ordered Ge0.1Si0.9 [Cm, #8]
functional: DFT (PBEsol)
a: 6.684 Å
b-axis length: 3.859 Å
lattice parameter c: 15.89 Å

NiAs-type PtSn, Ag_Pt, 6.25% Ag
functional: r2SCAN meta-GGA
a: 4.154 Å
lattice parameter c: 5.482 Å
mean dopant-site bond length (CN = 8): 2.809 Å
per-atom volume change ΔV/V_0: 0.619 %

Ti3CN2 [P-3m1], Hf substituting for Ti (next to 3 C and 3 N), 8.33% Hf
functional: r2SCAN meta-GGA
a: 3.041 Å
lattice parameter c: 7.445 Å
mean dopant-site bond length (CN = 6): 2.199 Å
per-atom volume change ΔV/V_0: 2.049 %

ordered In0.5Ga0.5Sb [P3m1, #156], Te_Sb (next to 3 Ga and 1 In), 5.56% Te
functional: DFT (PBEsol)
a: 4.487 Å
lattice parameter c: 7.325 Å
mean dopant-site bond length (CN = 4): 2.848 Å
per-atom volume change ΔV/V_0: 1.133 %

Cs6InAs3 [P21/m]
functional: DFT (PBE)
a: 10.83 Å
b-axis length: 6.463 Å
lattice parameter c: 12.47 Å
density: 4.415 g/cm^3
mean NN distance: 3.283 Å
β (conventional cell): 101.6 degrees
experiment: a = 10.469, b = 6.356, c = 12.208 Å (diffraction structure determination, on the paper's own axes)

Sn3SiS8 [C2/m]
functional: PBE+D3(BJ)
a: 11.57 Å
b-axis length: 7.142 Å
lattice parameter c: 6.177 Å
density: 4.168 g/cm^3
mean NN distance: 2.441 Å
β (conventional cell): 90.21 degrees

CuC2N2S2 [P-1, #2], B_C, 25% B
functional: PBE+D3(BJ)
a: 3.814 Å
b-axis length: 5.649 Å
average distance from the dopant site to its nearest neighbor: 1.286 Å

ordered Hg0.5Zn0.5Se [R3m, #160], Ga_Hg, 1 in 7
functional: DFT (PBE)
a: 4.205 Å
lattice parameter c: 20.97 Å
mean dopant-site bond length (CN = 4): 2.484 Å
per-atom volume change ΔV/V_0: -1.174 %

NiAs-type SnCu, Au_Cu, 25% Au
functional: DFT-LDA
a: 4.134 Å
lattice parameter c: 5.070 Å
mean dopant-site bond length (CN = 8): 2.752 Å
per-atom volume change ΔV/V_0: 5.629 %

TiW3Al2C2 [P3m1, #156], Ta_W (site 2 of 3), 1 in 12
functional: DFT (PBEsol)
a: 2.992 Å
lattice parameter c: 13.56 Å
mean dopant-site bond length (CN = 3): 2.141 Å
per-atom volume change ΔV/V_0: 0.439 %

wurtzite zinc monoselenide, under +2% of biaxial strain in the (0001) plane
functional: DFT (PBE)
a: 4.131 Å
lattice parameter c: 6.580 Å
experiment: unstrained ZnSe (wurtzite, P63mc): a = 3.996, c = 6.55 Å

ordered Ge1.5Si1.5N4 [Pm, #6]
functional: DFT (PBEsol)
a: 7.855 Å
b-axis length: 3.006 Å
lattice parameter c: 7.858 Å

PtTe [R-3m]
functional: r2SCAN+D3(BJ)
a: 3.962 Å
lattice parameter c: 20.11 Å
experiment: a = 3.953, c = 19.794 Å (single crystal, 200 K, single-crystal X-ray diffraction)

HfTiS4 [P-3m1], Nb substituting for Ti, 1 in 4
functional: r2SCAN+D3(BJ)
a: 3.517 Å
lattice parameter c: 11.59 Å
mean dopant-site bond length (CN = 6): 2.479 Å
per-atom volume change ΔV/V_0: 0.089 %

indium monoarsenide (InAs) [R-3m, #166], Sn_In, under +0.8% of biaxial strain in the (111) plane, 25% Sn
functional: DFT (PBEsol)
a: 4.030 Å
lattice parameter c: 9.755 Å
mean dopant-site bond length (CN = 6): 2.839 Å
per-atom volume change ΔV/V_0: 0.504 %

NbWSSe3 [P3m1, #156]
functional: PBE+D3(BJ)
a: 3.311 Å
lattice parameter c: 12.52 Å

copper (Cu) [Fm-3m, #225]
functional: DFT (PBEsol)
a: 3.577 Å
experiment: a = 3.61 Å (fcc, 298 K)

WMoS2Te2 [P3m1, #156], Sb_S (next to 3 Mo), 25% Sb
functional: PBE+D3(BJ)
a: 3.319 Å
lattice parameter c: 13.21 Å
mean dopant-site bond length (CN = 3): 2.824 Å
per-atom volume change ΔV/V_0: 3.253 %

NaLi2PS4 [I-4, #82], Te_S, 1 in 16
functional: DFT (PBE)
a: 5.735 Å
lattice parameter c: 11.06 Å
average distance from the dopant site to its nearest neighbor: 2.456 Å
per-atom volume change ΔV/V_0: 2.449 %

ruthenium tribromide (RuBr3) [P6_3/mcm, #193], I_Br, 1 in 18
functional: PBE+D3(BJ)
a: 6.450 Å
lattice parameter c: 5.849 Å
mean dopant-site bond length (CN = 2): 2.637 Å
per-atom volume change ΔV/V_0: 1.271 %

Ga3AlAs4 [P3m1]
functional: DFT (PBE)
a: 4.051 Å
lattice parameter c: 13.33 Å

Co3Pt3Ni2 [R3m, #160], Cu_Pt (next to 3 Ni and 9 Pt), 16.7% Cu
functional: DFT (PBE)
a: 2.655 Å
lattice parameter c: 50.44 Å
mean dopant-site bond length (CN = 12): 2.635 Å
per-atom volume change ΔV/V_0: -1.852 %

TiRu2Al [P4/mmm, #123]
functional: DFT (PBEsol)
a: 3.019 Å
lattice parameter c: 5.997 Å

In3Ga4P5As2 [Cm, #8], Se_As (next to 3 Ga and 1 In), 1 in 4
functional: r2SCAN meta-GGA
a: 17.57 Å
b-axis length: 4.084 Å
lattice parameter c: 9.853 Å
mean dopant-site bond length (CN = 4): 2.606 Å
per-atom volume change ΔV/V_0: 1.049 %

W2MoGeSi5 [P1, #1], In_Ge, 1 in 4
functional: DFT (PBEsol)
a: 4.577 Å
b-axis length: 4.559 Å
lattice parameter c: 6.467 Å
mean dopant-site bond length (CN = 10): 2.705 Å
per-atom volume change ΔV/V_0: 1.286 %

Li2TaSbO6 [R-3, #148]
functional: DFT (PBEsol)
a: 5.172 Å
lattice parameter c: 13.64 Å
density: 6.506 g/cm^3
mean NN distance: 1.968 Å
closest atom–atom distance: 1.964 Å

ordered Si0.5Ge0.5 [Cm, #8]
functional: DFT (PBEsol)
a: 7.840 Å
b-axis length: 7.837 Å
lattice parameter c: 6.786 Å

6H-zinc monosulfide
functional: DFT (PBEsol)
a: 3.788 Å
lattice parameter c: 18.58 Å
experiment: a = 3.82, c = 18.71 Å (6H)

LiInF4 [Pbcn, #60]
functional: DFT (PBEsol)
a: 4.760 Å
b-axis length: 11.75 Å
lattice parameter c: 4.998 Å
density: 4.699 g/cm^3
mean NN distance: 2.012 Å
closest atom–atom distance: 1.949 Å
experiment: a = 4.752, b = 11.721, c = 4.971 Å (diffraction, on the paper's own axes)

Be4PdZn [F-43m, #216], In_Zn, 1 in 4
functional: DFT (PBE)
a: 6.257 Å
mean dopant-site bond length (CN = 16): 2.674 Å
per-atom volume change ΔV/V_0: 3.468 %

ordered SnS1.25Se0.75 [P3m1, #156]
functional: PBE+D3(BJ)
a: 3.730 Å
lattice parameter c: 23.65 Å

silver tetrathioarsenate (Ag3AsS4) [P-43m, #215]
functional: r2SCAN meta-GGA
a: 5.665 Å